Calculated properties

AgLaF4 (R-3m, No. 166), neutral Ag vacancy (V_Ag), 24-atom host supercell
functional: HSE06@PBE
computed largest energy gap near the Fermi level: 4.062 eV
computed E_LUMO − E_HOMO: 0.147 eV

BiTlSeTe (R3m, No. 160), neutral Se vacancy (V_Se), 28-atom host supercell
functional: DFT-HSE06
computed largest energy gap near the Fermi level: 0.702 eV
computed E_LUMO − E_HOMO: 0.702 eV

ZnCd7Se8 (P3m1, No. 156), Hg substitutional on Cd (Hg_Cd) (site 5 of 7), 1 in every 21 substituted
functional: mBJ
computed largest energy gap near the Fermi level: 1.890 eV
computed E_LUMO − E_HOMO: 1.890 eV

MoWS2Se2 (P-6m2, No. 187), neutral W-on-Se antisite (W_Se), 24-atom host supercell
functional: DFT-HSE06
computed largest energy gap near the Fermi level: 0.702 eV
computed E_LUMO − E_HOMO: 0.000 eV
experiment: MoWS2Se2 (alloy, P63/mmc): optical gap 1.74 eV (nanostructure, UV-Vis absorbance)

r-boron nitride
functional: DFT-r2SCAN
computed largest energy gap near the Fermi level: 4.690 eV
computed E_LUMO − E_HOMO: 4.690 eV
experiment: optical gap 5.95 eV (3-layer polytype, 8 K, micro-photoluminescence)

cubic perovskite potassium nickel trifluoride
functional: DFT-PBEsol
remark: doubtful: a missing or small moment may come from starting with too little spin, or none
computed largest energy gap near the Fermi level: 2.081 eV
computed E_LUMO − E_HOMO: 0.000 eV
experiment: band gap 6.2 eV (cubic perovskite, approximate value)

GeSiN2O (Cm, No. 8), neutral Si interstitial (Si_i), 30-atom host supercell
functional: PBEsol+D3(BJ)
computed largest energy gap near the Fermi level: 1.269 eV
computed E_LUMO − E_HOMO: 1.269 eV

wurtzite cadmium selenide (P63mc, No. 186), neutral Se vacancy (V_Se), 36-atom host supercell
functional: DFT (LDA)
computed largest energy gap near the Fermi level: 1.235 eV
computed E_LUMO − E_HOMO: 1.235 eV
experiment: undoped CdSe (α, P63mc): band gap 1.74 eV (298 K)

2H-aluminum nitride, neutral Al vacancy (V_Al), 36-atom host supercell
functional: DFT-PBEsol
computed largest energy gap near the Fermi level: 3.268 eV
computed E_LUMO − E_HOMO: 0.359 eV
experiment: undoped AlN (P63mc): band gap 6.28 eV

Sc4InN5 (R-3m), neutral N vacancy (site 1 of 3), 30-atom cell
functional: PW91
computed largest energy gap near the Fermi level: 0.601 eV
computed E_LUMO − E_HOMO: 0.000 eV

Ca2Ti2MnO8 (C2/m)
functional: DFT-r2SCAN
computed largest energy gap near the Fermi level: 2.658 eV
computed E_LUMO − E_HOMO: 2.658 eV

Al4P3Sb (P1, No. 1)
functional: HSE06@PBE
computed largest energy gap near the Fermi level: 1.312 eV
computed E_LUMO − E_HOMO: 1.312 eV